Compound  Space group  System  Functional  Remark  Result  measured
wurtzite MgTe (10-10)  -  4.0 Å film  DFT (PBEsol)  -  surface energy per unit area 0.30 J/m²  -
InGaAlAs3  P3m1  (11-20) surface, 6.2 Å film  PBEsol+D3  doubtful: it includes the strain energy of another functional's geometry  surface energy per unit area 0.83 J/m²  -
rutile VO2  P42/mnm  -  DFT (PBEsol)  doubtful: it includes the strain energy of another functional's geometry  E_f -2.44 eV/atom  formation enthalpy -713 kJ/mol, or -2.46 eV/atom (tetragonal)
SnSTe  P3m1  sheet, 1 layer  PBEsol+D3(BJ)+SOC  doubtful  WF 4.91 eV  -
HfNbC2  P4/mmm  neutral missing Nb atom, 32-atom cell, from the pure elements  DFT (r2SCAN)  -  defect formation energy 5.97 eV  -
In6Se5S  Cm  two-dimensional structure, 2 layers  r²SCAN+D3(BJ)  -  calculated minimum direct band gap 1.572 eV  -
K2ClBr  R-3m  -  HSE06@PBE  -  calculated E_gap 5.78 eV  -
Ga4Al4P7As  P3m1  neutral Ga-on-Al antisite (site 1 of 4), 48-atom cell, from the pure elements  PBEsol+D3(BJ)  doubtful: it includes the strain energy of another functional's geometry  defect formation energy 0.32 eV  -
PtS2  P-3m1  sheet, 3 layers  hybrid DFT (HSE06)  -  VBM depth below vacuum 5.84 eV  -
Hf2Sn2SeS3Te4  -  two-dimensional structure  DFT (PBE)  -  density of states within about 0.4 eV of the Fermi energy 0.243 states/eV per atom; ΔE_mix vs. isostructural 2D HfSnSe2Te2 and 2D HfSnS2Te2 -1.707 meV per atom  -
SnSi2C3  Imm2  -  DFT (PBE)  -  hole eff. mass (directional harmonic avg.) 0.584 m_e; modulus of rigidity (Hill average) 142.0 GPa; E_Hill 336.9 GPa; Poisson's ratio (Voigt–Reuss–Hill average) 0.186; Vickers hardness (empirical model) 21.44 GPa  -
In2Ga3AlN6  P3m1  neutral missing Ga atom (site 1 of 3), 36-atom cell  DFT (r2SCAN)  -  mean radial displacement of the defect's first coordination shell (positive outward) 0.258 angstrom; largest displacement magnitude among host-lattice atoms 0.355 angstrom  -
PdTa2S5Se  Cm  sheet, 1 layer  rVV10  doubtful: the k-mesh, or the interpolation on it, may be too coarse  density of states within about 0.2 eV of the Fermi energy 0.144 states/eV per atom  -
PdIn2  -  (010) film, about 7 Å thick ({100} on the underlying tetragonal axes), with Ga for the outermost In  DFT (PBEsol)  -  WF 4.54 eV  -
beta-PtI2  P21/c  -  PET-OMAD-S (machine-learned potential)  -  E_f -0.26 eV/atom  PtI2 (phase not stated): formation enthalpy -17 kJ/mol (298.15 K)
Ta2AsP (010)  Imm2  8.6 Å film  DFT (PBEsol)  doubtful: it includes the strain energy of another functional's geometry  surface energy per unit area 2.88 J/m²  -
delta′-NbN  P63/mmc  (11-20) surface, 4.5 Å film  r²SCAN+D3(BJ)  -  WF 3.99 eV  NbN (phase not stated): work function 3.92 eV
BiSbTe3  -  two-dimensional structure  LAK  -  EA 4.14 eV  -
TiP  P63/mmc  -  DFT (PBEsol)  -  a 3.453 angstrom; cell parameter along the c axis 11.61 angstrom; crystal density 4.369 g/cc; average nearest-neighbour interatomic distance 2.437 angstrom; shortest nearest-neighbor distance 2.407 angstrom  a = 3.487 Å (room-temperature form, similar to NiAs), density 4.27 g/cm³ (X-ray)
NaNbO3  R3c  (11-20) surface, 5.4 Å film  DFT (PBE)  -  EA 2.18 eV  -
hexagonal WSi2  P6422  -  PET-OMat-S (machine-learned potential)  -  V/N 13.6 Å³/atom  WSi2 (I4/mmm): volume 13.48 Å³/atom (diffraction)
BaPbH6 (11-20)  R-3m  3.6 Å film  PET-OMat-S (machine-learned potential)  -  surface energy per unit area 0.21 J/m²  -
Al2B3P5 (010)  Cm  3.4 Å film  DFT (LDA)  -  VBM depth below vacuum 5.85 eV  -
Sn3Te2  P21/m  -  MACE-MPA-0 (machine-learned potential)  -  E_f -0.10 eV/atom  -